First-principles data

Compound; Space group; System; expt.; Theory; Remark; Result
Ba1 Hf1 O6 V2; P4/mmm; -; -; SevenNet-l3i5 (machine-learned potential); without LO-TO splitting; highest phonon wavenumber at q = 0 (without LO–TO splitting) 812 cm⁻¹
Ag1 Hg1 In1 Te3; P1; Cm order with 71% unlike pairs; -; r2SCAN; -; cell volume per atom 34.6 A^3/atom
TiVMo2O6; R3; +2% uniaxial strain along [0001], other dimensions held; -; HSE06; doubtful; calculated band gap E_g 0.00 eV
Au2 Ga1 In1 Te4; I-42m; -; -; r2SCAN; without LO-TO splitting; highest phonon wavenumber at q = 0 (without LO–TO splitting) 198 cm⁻¹
Mo2 N4 V1 Zr1; P-1; -; -; r2SCAN; -; cell volume per atom 10.2 A^3/atom
C9H11NO3; P1; -; -; optPBE-vdW; -; calculated min. direct gap 3.508 eV
C5H3I2N; Fmm2; at 2 GPa; C5H3I2N (Fmm2) at ambient pressure: volume 16.30 Å³/atom (148 K, diffraction); rVV10; -; cell volume per atom 14.2 A^3/atom
C3H7NO2Te; P212121; -; -; rVV10; -; formation energy from the elements -0.39 eV per atom
Lu1 Si1 Sm1; I4/mmm; -; -; r2SCAN; -; magnetic moment per atom 2.03 μ_B/atom
Ca2 Cd1 O6 U1; Fm-3m; -; -; MACE-MPA-0 (machine-learned potential); without LO-TO splitting; highest phonon wavenumber at q = 0 (without LO–TO splitting) 771 cm⁻¹
B4 Co1 Ni7; Cmm2; -; -; r2SCAN; -; "polycrystalline longitudinal elastic wave velocity v_l 7.173 km s⁻¹; transverse sound velocity v_t of the polycrystalline aggregate 3.720 km s⁻¹; Debye temperature Θ_D from the average sound velocity 606.6 K"
Cd1 Mg2 Te4 Zn1; Pmm2; -; -; PET-OMat-S+D3(BJ) (machine-learned potential); -; cell volume per atom 32.2 A^3/atom
Pd7Ni3; C2/m; -; -; N12; -; cell volume per atom 13.6 A^3/atom
C1 S2; P4_2/mnm; -; -; HSE06+D3; -; calculated band gap E_g 4.06 eV
Cu4 Rh1 Ta1; F-43m; -; -; r2SCAN; -; "ν_H 0.320; polycrystalline longitudinal elastic wave velocity v_l 5.313 km s⁻¹; transverse sound velocity v_t of the polycrystalline aggregate 2.731 km s⁻¹; Debye temperature Θ_D from the average sound velocity 391.7 K"
In1 Mn4 Ni1 Se8; F-43m; -; -; r2SCAN; doubtful; formation energy from the elements -0.71 eV per atom
Mg1 Pb1 Sn1 Te3; P3m1; -1.5% uniaxial strain along [0001]; -; PET-OMat-S (machine-learned potential); -; "energy relative to the unstrained structure 0.970 meV per atom; uniaxial stress (tension positive) -0.645 GPa"
Cu1 Ni4 Ti1; F-43m; at 10 GPa; -; vdW-DF3-opt2; -; cell volume per atom 11.1 A^3/atom
Pd3 Si4; R-3m; -; -; PET-MAD-S 1.6 (machine-learned potential); -; cell volume per atom 15.7 A^3/atom
NiAs-type NbS; -; -; a = 3.32, c = 6.46 Å (NiAs type); r2SCAN; -; "length of lattice vector a 3.295 Å; lattice parameter c 6.625 Å; crystallographic density D_x 6.661 g/cc; average nearest-neighbour interatomic distance 2.522 Å"
Ir1 Pd1 Sr1; Imma; -; -; AM05; -; density of electronic states g(E) within roughly 0.2 eV on either side of the Fermi level 0.597 states/eV per atom
Rh5 Ta1; Cmmm; -; -; PET-OMat-S (machine-learned potential); -; minimum optical phonon frequency ω_min at the Γ point (imaginary modes negative) 123.1 cm⁻¹
Co1 Ge2 Ni1 Si2; R3m; +1% biaxial strain in the (0001) plane; -; vdW-DF2; -; density of electronic states g(E) within roughly 0.2 eV on either side of the Fermi level 0.265 states/eV per atom
Co1 Ni4 Si3 Y2; P-4m2; -; -; PBEsol; -; cell volume per atom 14.4 A^3/atom